Computed values

According to PBEsol, Al3As2Sb (Imm2) (+2.4% uniaxial strain along [100], other dimensions held) has an energy relative to the unstrained structure of 5.027 meV atom⁻¹ and an axial stress under uniaxial loading (tensile positive) of 2.693 GPa.
Experimentally, BaZrO3 (Pm-3m) has a formation enthalpy of -1779.4 kJ/mol, or -3.6884 eV/atom. At the PBEsol level, cubic BaZrO₃ (No. 221) (initial space group: Pm-3m) shows an E_f of -3.40 eV/atom.
As measured, SiO2 (amorphous) has an electron mass of 0.5 m_e (film, tunnelling effective mass, thermally grown thin oxide, Fowler-Nordheim tunnelling). At the r²SCAN level, SiO2 (P6222) (+3% uniaxial strain along [0001], other dimensions held) shows a CBM effective mass of 0.52 m₀.
Measurements on Ba1 Si2 (P6/mmm) at ambient pressure find a volume of 26.87 Å³/atom (diffraction). According to PBE, Ba1 Si2 (No. 191) (under an applied pressure of 2 GPa) has a V/N of 24.4 A^3/atom.
According to r²SCAN+D3(BJ), Cu1 H12 N2 O6 Sn1 (No. 2) ((100) plane strained biaxially by +1.5%) (remark: doubtful) has a harmonic mean of the directional hole effective masses of 2.927 m₀.
At the PET-OMat-S (machine-learned potential) level, Ba1 Cr1 Nb1 O6 Pb1 (No. 216) shows a V/N of 13.4 A^3/atom.
At the LAK level, O4 V1 W1 (No. 119) shows a net magnetic moment μ of 0.46 μB/atom.
At the HSE06@PBE level, AlInO3 (R3c) (+0.8% biaxial strain in the (0001) plane) shows a calculated bandgap energy of 3.95 eV.